Computed values

Formula & Symmetry & Theory & Remark & Result & observed \\
\hline
trigonal indium gallium arsenide In3GaAs4 & P3m1 & DFT-PBEsol & - & shear modulus (Hill average) 27.57 GPa; Young's modulus (Hill average) 71.33 GPa; elastic constant C11 95.73 GPa; elastic constant C12 42.41 GPa; elastic constant C13 31.06 GPa; elastic constant C33 118.2 GPa & - \\
CaZrCd4Sb4 & P2/m & PET-OMAD-S (machine-learned potential) & doubtful: it relaxed to a cell whose proportions differ from the given one's by over 8% & shear modulus (Hill average) 11.35 GPa; Young's modulus (Hill average) 31.77 GPa & - \\
B2 PdZr & - & MACE-MPA-0 (machine-learned potential) & doubtful: the cell is unstable against strain in DFT & shear modulus (Hill average) 12.53 GPa; Young's modulus (Hill average) 36.41 GPa; elastic constant C11 130.1 GPa; elastic constant C12 125.6 GPa; elastic constant C44 31.84 GPa; Poisson's ratio (Hill average) 0.452 & - \\
monoclinic tungsten hafnium chromium nitride WHf5Cr2N8 & Cm & MACE-MPA-0 (machine-learned potential) & not the ground state; doubtful & shear modulus (Hill average) 96.94 GPa; Young's modulus (Hill average) 252.3 GPa; Poisson's ratio (Hill average) 0.301; longitudinal speed of sound in a polycrystal 5.316 km/s; transverse speed of sound in a polycrystal 2.836 km/s; elastic Debye temperature 422.5 K & - \\
tetragonal Co-Pt-Ni compound CoPtNi6 & P4/mmm & EAM (force field) & - & shear modulus (Hill average) 74.81 GPa; Young's modulus (Hill average) 198.9 GPa; elastic constant C11 252.8 GPa; elastic constant C12 167.8 GPa; elastic constant C13 166.9 GPa; elastic constant C33 242.3 GPa & - \\
orthorhombic SnAs2S4 & Pnma & PET-MAD-S 1.6 (machine-learned potential) & - & shear modulus (Hill average) 8.27 GPa; Young's modulus (Hill average) 21.17 GPa; Poisson's ratio (Hill average) 0.279; longitudinal speed of sound in a polycrystal 2.620 km/s; transverse speed of sound in a polycrystal 1.450 km/s; elastic Debye temperature 166.9 K & - \\
trigonal SnBrI & P3m1 & DFT (LDA) & - & shear modulus (Hill average) 9.57 GPa; Young's modulus (Hill average) 24.84 GPa; elastic constant C11 37.78 GPa; elastic constant C12 13.09 GPa; elastic constant C13 14.59 GPa & - \\
trigonal yttrium scandium aluminum oxide YScAl2O6 & P-3m1 & MACE-MPA-0+D3(BJ) (machine-learned potential) & - & shear modulus (Hill average) 88.50 GPa; Young's modulus (Hill average) 228.4 GPa; elastic constant C11 264.2 GPa; elastic constant C12 130.8 GPa; elastic constant C13 142.9 GPa; elastic constant C33 272.7 GPa & - \\
orthorhombic SnHfGa2Cu2O8 & Imm2 & SevenNet-l3i5 (machine-learned potential) & - & shear modulus (Hill average) 26.58 GPa; Young's modulus (Hill average) 75.39 GPa; Poisson's ratio (Hill average) 0.418; longitudinal speed of sound in a polycrystal 5.239 km/s; transverse speed of sound in a polycrystal 1.967 km/s; elastic Debye temperature 290.8 K & - \\
wurtzite ZnS & - & DFT (LDA) & - & shear modulus (Hill average) 36.35 GPa; Young's modulus (Hill average) 95.74 GPa; elastic constant C11 139.1 GPa; elastic constant C12 67.98 GPa; elastic constant C13 51.76 GPa & shear modulus = 33.3 GPa (single crystal), Young's modulus = 87.3 GPa (single crystal), C11 = 131.2 GPa, C12 = 59 GPa (single crystal, ultrasonic), C13 = 50.9 GPa \\
InGaNSb & Pm & PET-OMAD-S (machine-learned potential) & - & shear modulus (Hill average) 13.93 GPa; Young's modulus (Hill average) 37.47 GPa & - \\
tetragonal SnMn6GeC2 & P4/mmm & SevenNet-0 (machine-learned potential) & - & shear modulus (Hill average) 41.93 GPa; Young's modulus (Hill average) 117.8 GPa; elastic constant C11 309.5 GPa; elastic constant C12 172.2 GPa; elastic constant C13 148.6 GPa; elastic constant C33 310.6 GPa & - \\